Simulation summary

| compound | space group | system | functional | remark | result | experiment |
|---|---|---|---|---|---|---|
| AgZnGa | I4mm | Cd substituting for Zn, 1 in 9 | DFT (PBEsol) | - | substitution energy 0.20 eV | - |
| ordered Mg0.5Zn0.5Si0.5Ge0.5P2 | No. 82 | - | SCAN+rVV10 | - | volume 20.2 Å³/atom | - |
| orthorhombic beryllium silicon nitride | No. 33 | substitutional silver impurity at the beryllium site, 1 in 8 | MS1 | - | net spin moment of the cell 1 μB; largest spin moment on one atom 0.323 μB | - |
| La2BiTe | No. 166 | - | DFT (PBEsol) | - | volume 34.0 Å³/atom | - |
| La4Ag2O | No. 139 | neutral hydrogen in an interstitial position, 35-atom cell, from the pure elements | DFT (PBEsol) | - | formation energy -0.66 eV | - |
| Bi2AsTe | No. 166 | neutral helium in an interstitial position, 32-atom cell | DFT (r2SCAN) | - | largest shift of a host atom 0.120 Å | - |
| lanthanum scandium oxide (LaScO3) | No. 187 | neutral missing oxygen atom, 45-atom cell | BEEF-vdW | doubtful: the moment doesn't fit the electron count, so bands are partly filled on this k-mesh | calculated widest gap near the Fermi level 1.668 eV; calculated gap between filled and empty levels 0.000 eV | undoped LaScO3 (Pnma): band gap 6.0 eV (onset of optical conductivity) |
| ordered Cd0.4Zn0.6S0.8Se0.2 | No. 119 | (100) slab, 3.9 Å film | hybrid DFT (HSE06) | - | electron affinity 3.15 eV | - |
| Hf2Sn2PtSe10 | No. 8 | - | rVV10 | - | lowest optical phonon at the zone centre (negative if imaginary) 28.20 cm⁻¹ | - |
| Rb2NaMnO4 | No. 11 | (010) slab, 11.9 Å film | DFT (PBEsol) | - | surface energy 0.35 J/m2 | - |
| Ti3Al | P63/mmc | Rh substituting for Al, 1 in 6 | DFT (r2SCAN) | - | calculated gap between filled and empty levels 0.000 eV | - |
| La2Ni2In | No. 127 | - | DFT (PBEsol) | - | formation energy -0.44 eV/atom | - |